First-principles data

When LaNiSb [P63/mmc] is calculated with optB88-vdW, the formation energy from the elements is -0.77 eV/atom.

When La2Sc3P4As [Imm2] is calculated with HSE06, the calculated bandgap is 0.00 eV.

We ran PET-OMAD-S (machine-learned potential) on Zn4Sb2IBr [I-4] and found that its GH is 13.92 GPa, its VRH-averaged elastic modulus E is 36.71 GPa, its elastic stiffness c11 is 43.31 GPa, its elastic stiffness c12 is 29.64 GPa, its elastic stiffness c13 is 26.96 GPa and its elastic stiffness c33 is 50.83 GPa.

When Mg4InGaAs2N8 [Pm] is calculated with DD-RSH-CAM, the calculated direct gap Eg,dir is 3.993 eV.

We ran r2SCAN on RbCa2O6At [R-3] and found that its lowest zone-centre optic mode frequency (negative when imaginary) is 62.41 cm-1, its mean clamped-ion dielectric constant is 3.304 and its mean long-wavelength refractive index is 1.818.

When CrB [Cmcm] is calculated with PET-OMat-S (machine-learned potential), the mean atomic volume is 8.3 Å3/atom. Measurements on it find a volume of 8.55 Å³/atom (diffraction).

When BiPSe3 [R3m] (at 3 GPa) is calculated with HSE06+D3(BJ), the mean atomic volume is 21.8 Å3/atom.

We ran PET-OMAD-S (machine-learned potential) on Mo2RuAg [P4mm] and found that its elastic stiffness c44 is 7.71 GPa and its polycrystalline Poisson's ratio ν (Hill average) is 0.449.

We ran PBEsol on In3Al2N2As3 [R3m] and found that its D(E) averaged from about 0.2 eV below to about 0.2 eV above EF is 0.159 states/eV per atom.

When Cu2InAlTe4 [I-42m] is calculated with PET-OMAD-S+D3(BJ) (machine-learned potential), the formation energy from the elements is -0.15 eV/atom.

When Al6CuNi5 [Immm] is calculated with r2SCAN, the D(E) averaged from about 0.4 eV below to about 0.4 eV above EF is 0.394 states/eV per atom, the GH is 80.33 GPa, the VRH-averaged elastic modulus E is 202.4 GPa, the Γ-point frequency of the computational cell's topmost phonon branch is 396.9 cm-1, the excess enthalpy over a mechanical mixture of P6/mmm AlCu and P6/mmm AlNi is -3.551 meV atom⁻¹ and the polycrystalline Poisson's ratio ν (Hill average) is 0.260.

When Ti3Nb3Ir2 [R32] is calculated with PBEsol, the formation energy from the elements is -0.55 eV/atom.

We ran SevenNet-l3i5+D3(BJ) (machine-learned potential) on GaAsSiS [P3m1] and found that its elastic stiffness c44 is 11.88 GPa and its polycrystalline Poisson's ratio ν (Hill average) is 0.297.

When H3BOF4 [P-1] (P = 3 GPa) is calculated with rVV10, the mean atomic volume is 8.1 Å3/atom. In experiments on H3BOF4 (P-1) at ambient pressure, the volume is 9.84 Å³/atom (diffraction).

We ran r2SCAN on SnGe5 [P3m1] (P = 6 GPa) and found that its lowest zone-centre optic mode frequency (negative when imaginary) is 43.85 cm-1.

We ran LAK on α-FeSi2 (+2% axial strain in the [001] direction) and found that its mean atomic volume is 12.5 Å3/atom. Measurements on unstrained FeSi2 (P4/mmm) find a volume of 12.88 Å³/atom (diffraction).